Calculated properties

| Formula | Space group | Case | Functional | Calculated E_gap [eV] | experiment |
|---|---|---|---|---|---|
| ZrTi2N3 | P-3m1, no. 164 | under biaxial strain of +3% in the (0001) plane | PBE | 0.00 | - |
| Pb3TiO5 | I4/mcm | - | HSE06 | 2.61 | - |
| ZnO (zinc(II) oxide) | F-43m, no. 216 | - | r2SCAN | 1.12 | band gap 3.27 eV (zinc blende) |
| ReAg2Cl6 | R-3 | -2.4% biaxial strain in the (0001) plane | MS2 | 0.85 | - |
| SnSeTe | P-3m1 | - | PBE+D3(BJ) | 0.00 | - |
| CdHgAsI | R3m | +2.25% biaxial strain in the (11-20) plane | PBE+D3(BJ) | 0.00 | - |
| Rb4CuPBr3 | P-6m2, no. 187 | - | HSE06 | 0.00 | - |
| GaAs (gallium(III) arsenide) | - | - | PBE+D3 | 0.31 | band gap 1.42 eV (zincblende, 298 K) |
| Li2AgAlN2 | Pmn2_1, no. 31 | - | revPBE | 0.27 | - |
| elpasolite dipotassium sodium aluminum hexafluoride | - | - | HSE06@PBE | 9.08 | - |
| Li2PbHfSe4 | Pmm2, no. 25 | - | PBE | 0.39 | - |
| CaCu5-type YCu5 | P6/mmm | -1% biaxial strain in the (0001) plane | LDA | 0.00 | - |
| NbP | I41md | -2% uniaxial strain along [110] | WC | 0.00 | unstrained NbP (non-centrosymmetric tetragonal, I41md): band gap 0 eV (metallic, no gap) |
| ordered Ge0.625Si0.375 | Cm, no. 8 | - | GLLB-SC | 0.50 | - |
| HgZnSTe | R3m | +1.5% uniaxial strain along [11-20], other dimensions held | PBE | 0.00 | - |
| TiBr3 (titanium(III) bromide) | - | two-dimensional structure, uniaxially strained by -1.5% along a shortest lattice vector | PBEsol | 0.00 | - |